{"formula": "Na5Cl3I2", "sg": "C2/m", "case": "+1% biaxial strain in the (001) plane, other dimensions held", "xc": "HSE06@PBE", "theoretical VBM–CBM gap [eV]": 4.3}
{"formula": "zinc-blende ZnS", "sg": "F-43m", "case": "-1% uniaxial strain along [111]", "experiment": "unstrained ZnS (sphalerite, F-43m): band gap = 3.6 eV", "xc": "GW (G0W0 from PBE)", "theoretical VBM–CBM gap [eV]": 3.3}
{"formula": "cubic ordered Sn0.375Si0.625", "sg": "P-43m", "case": "uniaxial strain ε = -1.2% along [111]", "xc": "WC", "theoretical VBM–CBM gap [eV]": 0.3}
{"formula": "monoclinic ordered Zn0.5Hg0.5Se0.75Te0.25", "sg": "Pm", "case": "uniaxial strain ε = +1.2% along [100]", "xc": "DFT (LDA)", "theoretical VBM–CBM gap [eV]": 0.0}
{"formula": "cubic ordered BaZr0.5Ti0.5O3", "sg": "Fm-3m", "experiment": "BaZr0.5Ti0.5O3 (alloy, Pm-3m): band gap = 3.3 eV (diffuse reflectance)", "xc": "revPBE", "theoretical VBM–CBM gap [eV]": 2.3}
{"formula": "tetragonal ordered Zn0.5Cd0.5Te", "sg": "P-4m2", "case": "pressurized to 1.5 GPa", "xc": "HSE06@PBE", "theoretical VBM–CBM gap [eV]": 1.7}
{"formula": "rhombohedral ordered ZnSe0.5Te0.5", "sg": "R3m", "case": "uniaxial strain ε = +2% along [0001]", "experiment": "unstrained ZnSe0.5Te0.5 (alloy, F-43m): band gap = 2.3 eV", "xc": "GLLB-SC", "theoretical VBM–CBM gap [eV]": 1.0}
{"formula": "Nb2W2S7Se", "sg": "Pm", "case": "-3.6% uniaxial strain along [100], other dimensions held", "xc": "DFT (LDA)", "theoretical VBM–CBM gap [eV]": 0.0}
{"formula": "cubic boron antimonide", "xc": "revPBE+D3(BJ)", "theoretical VBM–CBM gap [eV]": 0.8}
{"formula": "cubic GeTe", "sg": "Fm-3m", "experiment": "GeTe (amorphous): optical gap = 0.5 eV (300 K, photon energy where absorption coefficient is 100 cm-1, optical absorption)", "xc": "DFT-PBE", "theoretical VBM–CBM gap [eV]": 0.2}
{"formula": "monoclinic Al2Ga2GeO8", "sg": "C2/m", "case": "pressurized to 3 GPa", "xc": "r2SCAN+D3(BJ)", "theoretical VBM–CBM gap [eV]": 3.8}
{"formula": "Li4TiCO6", "sg": "C2", "xc": "DFT-PBEsol", "theoretical VBM–CBM gap [eV]": 4.2}
{"formula": "TiNb3Al2C2", "sg": "P3m1", "xc": "DFT-PBEsol", "theoretical VBM–CBM gap [eV]": 0.0}
{"formula": "rhombohedral MgGeSi2O6", "sg": "R3", "xc": "DFT-HSE06", "theoretical VBM–CBM gap [eV]": 4.2}
{"formula": "monoclinic AlGa2As3", "sg": "Cm", "case": "-1.5% strain along the [100] axis, no transverse cell relaxation", "xc": "HSE06@PBE", "theoretical VBM–CBM gap [eV]": 1.2}
{"formula": "rhombohedral ordered In0.75Ga0.25P0.25As0.75", "sg": "R3m", "case": "uniaxial strain ε = +3% along [11-20]", "xc": "LAK", "theoretical VBM–CBM gap [eV]": 0.3}